DFT results

We ran PBE on Al₈C₃Si₃ (space group Cm) (biaxial ε_∥ = -1%, (001) plane) and found that its N(E) within ~0.4 eV of E_F is 0.192 states/eV per atom and its average in-plane normal stress (+ tensile, − compressive) is -1.938 GPa. When Zr₅Al₂C₃ (space group R3̄m) (biaxial ε_∥ = +1%, (0001) plane) is calculated with LDA, the theoretical E_g is 0.00 eV. We ran LDA on cubic vanadium(II) oxide (remark: without LO-TO splitting) and found that its highest Γ-point phonon frequency is 271 cm^-1. When Cs4SnGeCl12 (space group R-3m) is calculated with LDA, the electron band mass is 0.57 m_e. We ran PET-OMat-S (machine-learned potential) on MnCoPtNi5 (space group Pmmm) and found that its lowest optical phonon frequency at Γ (imaginary shown as negative) is 112.7 cm^-1. We ran PBE+D3(BJ) on WS₃ (tungsten(VI) sulfide) (space group P6/mmm) (remark: doubtful) and found that its E − E(P4/nmm) is 13.57 meV/atom. We ran Tersoff (force field) on 10H-carborundum (space group P3m1) (uniaxial strain ε = +3.6% along [11̄00]) and found that its volume is 10.6 Å³ per atom. Measurements on unstrained SiC (P3m1) find a volume of 10.34 Å³/atom (diffraction). We ran PBE on PbSb₂O₆ (lead metaantimonate) (space group R3̄m) (under 1.5 GPa pressure) and found that its volumetric change is -1.252 %. We ran PBE on KSrVO₄ (potassium strontium orthovanadate) (space group Pnma) (biaxial ε_∥ = -3%, (100) plane) and found that its volume is 15.4 Å³ per atom. Experiment gives unstrained KSrVO4 (Pnma) a volume of 15.30 Å³/atom (diffraction). We ran PBEsol on Fe4N (space group Pm-3m) and found that its N(E) within ~0.2 eV of E_F is 1.210 states/eV per atom, its electron spin polarization in an energy window around E_F is -36.52 %, its G_H is 64.35 GPa, its E_VRH is 169.9 GPa, its elastic stiffness c11 is 279.4 GPa and its elastic stiffness c12 is 96.89 GPa. Measurements on Fe4N (Pm-3m) find a Young's modulus of 159 GPa (powder, nanoindentation). We ran MACE-MPA-0 (machine-learned potential) on AsSbSTe2 (space group Pm) (remark: without LO-TO splitting) and found that its highest Γ-point phonon frequency is 267 cm^-1. We ran PBEsol on CrWN₂ (space group P6̄m2) and found that its N(E) within ~0.2 eV of E_F is 0.773 states/eV per atom, its Fermi velocity averaged over the Fermi surface is 3.265 10⁵ m/s, its electron spin polarization in an energy window around E_F is 21.73 % and its highest spin moment of any atom is 0.577 μB.